Simulation summary

We ran DFT-r2SCAN on Zr3PdPt2Zn3In3 [Imm2] (at 10 GPa) and found that its mean atomic volume is 17 A^3/atom.
When Ag2CdGeS2Se2 [Fmm2, no. 42] is calculated with DFT-r2SCAN, the lowest zone-center optical phonon frequency (negative if imaginary) is 28.01 cm⁻¹.
We ran DFT-HSE06 on TaMo4W [Amm2, no. 38] and found that its mean atomic volume is 16 A^3/atom.
We ran PET-OMAD-S (machine-learned potential) on Ag2HgI4 [P-42m, no. 111] (remark: without LO-TO splitting) and found that its highest phonon wavenumber at q = 0 (without LO–TO splitting) is 123 cm⁻¹.
When CsCl-type RuSi is calculated with DFT-r2SCAN, the unit-cell edge length a is 2.916 Å, the theoretical density is 8.646 g/cc, the mean nearest-neighbor separation is 2.526 Å and the mean bond length at the Ru site for 8-fold coordination is 2.526 Å. In the lab, it shows a = 2.9 Å (α, CsCl type) and a density of 8.5 g/cm³ (β, B2).
When SrAgP [P-6m2, no. 187] is calculated with DFT-r2SCAN, the mean atomic volume is 24 A^3/atom. In the lab, SrAgP (P63/mmc) shows a volume of 23.09 Å³/atom (diffraction).
We ran DFT-PBEsol on BaReF6 [R-3] (remark: doubtful) and found that its conduction-band effective mass is 3.44 m0.
We ran TM on KInC2O6 [R-3] (+1.6% biaxial strain in the (0001) plane, other dimensions held) and found that its E_strained − E_unstrained is 2.679 meV atom⁻¹ and its avg. in-plane stress (+ = tension) is 2.585 GPa.